Calculated properties

- Sc4PAsBi2 (P2/m): PET-OMat-S (machine-learned potential) volume 23 Å³/atom
- Sc2HfInC (P4/mmm): r2SCAN resistivity from phonons at 300 K (in the basal plane) 26.82 μΩ cm, resistivity from phonons at 300 K (along c) 20.64 μΩ cm, electron-phonon coupling constant λ 0.195, electrons' mean free path at 300 K 9.150 nm
- TaNbInC (P-6m2): PBEsol lowest optical phonon at the zone centre (negative if imaginary) 60.11 cm⁻¹, resistivity from phonons at 300 K (in the basal plane) 16.47 μΩ cm, resistivity from phonons at 300 K (along c) 35.49 μΩ cm, electron-phonon coupling constant λ 0.328, electrons' mean free path at 300 K 7.661 nm
- AlBN2 (R3m), at 1.5 GPa: PBEsol volume 8 Å³/atom
- CsAuO2 (C2/m): RS-DDH calculated band gap 3.3 eV
- Ca2TaN3 (C2/c): HSEsol+SOC volume 15 Å³/atom
- orthorhombic OsB2 (Pmmn), -2% biaxial strain in the (001) plane: PET-OMat-S (machine-learned potential) energy relative to the unstrained cell 15.26 meV/atom, mean in-plane stress, positive in tension -13.80 GPa
- Ir2RhCu (P4mm): TPSS density of states within about 0.2 eV of the Fermi level 0.743 states/eV per atom, mean Fermi velocity 4.712 10⁵ m/s
- Sc3RuPt2 (P4/mmm): HSE06 volume 17 Å³/atom
- CeCuGe (P6_3/mmc), -1.6% biaxial strain in the (0001) plane: HSE06 net moment 0.3 μB/atom; vs expt.: unstrained CeCuGe (P63/mmc): saturation moment per atom = 0.4 μB (powder, 4.2 K, magnetization to 35 T extrapolated to zero field)
- Na3Ag3Sb2 (R-3m), -1% uniaxial strain along [0001]: LDA energy relative to the unstrained cell 0.380 meV/atom, uniaxial stress, positive in tension -0.500 GPa
- LaYGaIn (F-43m): PBEsol elastic Debye temperature 238.1 K